[LDA] PuSe [Pm-3m]: Θ_D (elastic) = 232.7 K
[HSE] triclinic In2Ga2B4AsP7 [P1], P1 configuration, 26% heteroatomic pairs: D_calc = 4.364 g/cm³, mean nearest-neighbour distance = 2.109 angstrom, lattice parameter a = 6.169 angstrom, b-axis length = 7.102 angstrom, c-axis length = 7.369 angstrom
[LDA] tetragonal CO2 [P42/mnm], 1.5 GPa: lowest q = 0 optical phonon frequency ν_opt (minus sign if imaginary) = 155.5 cm^-1
[LAK] hexagonal ZrScGa4 [P6/mmm] (remark: doubtful: it includes the strain energy of another functional's geometry): E_f = -0.53 eV atom⁻¹
[HSE] tetragonal Pb2HfO4 [I4/mmm]: V/N = 15.4 Å³/atom
[r²SCAN+rVV10] monoclinic NiTa2Se6 [C2/m]: lattice parameter a = 12.65 angstrom, b-axis length = 3.391 angstrom, c-axis length = 10.41 angstrom, D_calc = 7.554 g/cm³, mean nearest-neighbour distance = 2.447 angstrom, interaxial angle β in the conventional cell = 118.3 deg
[PET-OMat-S (machine-learned potential)] tetragonal Co5CuAl4 [P4/mmm]: elastic stiffness coefficient c44 = 138.9 GPa, VRH Poisson's ratio = 0.261, polycrystalline longitudinal elastic wave velocity v_l = 6.748 km s⁻¹, polycrystalline shear wave velocity = 3.839 km s⁻¹, Θ_D (elastic) = 562.5 K
[r²SCAN+rVV10] C6H4F8N2O6 [P-1], -0.8% biaxial strain in the (100) plane: total energy per atom referenced to zero strain = 0.201 meV atom⁻¹, half-trace of the in-plane stress tensor (compression negative) = -0.328 GPa
[r²SCAN] orthorhombic Sc2Ga3 [Immm], (100) in-plane biaxial strain of +1%: N(E) within ~0.2 eV of E_F = 0.646 states/eV per atom, total energy per atom referenced to zero strain = 1.717 meV atom⁻¹, half-trace of the in-plane stress tensor (compression negative) = 1.627 GPa
[GGA-PBEsol] rhombohedral Ti3CrN4 [R-3m]: N(E) within ~0.2 eV of E_F = 0.378 states/eV per atom, spin polarisation near the Fermi level = -12.57 %, maximum atom-resolved spin moment = 2.113 μ_B
[r²SCAN] rhombohedral InGa6Sb5As2 [R3m]: E_f = -0.27 eV atom⁻¹
[HSE] rhombohedral Ba3Y4O9 [R3], (10-10) in-plane biaxial strain of +1%: calculated band gap E_g = 4.90 eV [experimental value: unstrained Ba3Y4O9 (R3): band gap 5.59 eV (powder, diffuse reflectance)]
[HSE] SrMg4Ag5 [P4/mmm]: calculated band gap E_g = 0.00 eV
[GGA-PBEsol] monoclinic Ca2Cu3PdGe2P2 [C2], (001) in-plane biaxial strain of +1.6%: N(E) within ~0.2 eV of E_F = 0.261 states/eV per atom, total energy per atom referenced to zero strain = 3.889 meV atom⁻¹, half-trace of the in-plane stress tensor (compression negative) = 2.473 GPa
[GGA-PBEsol] chalcopyrite CuBSe2, 12 GPa: V/N = 15.1 Å³/atom
[vdW-DF3-opt1] Ag3NO3Se [R3c]: orientationally averaged effective hole mass (harmonic average) = 1.551 m₀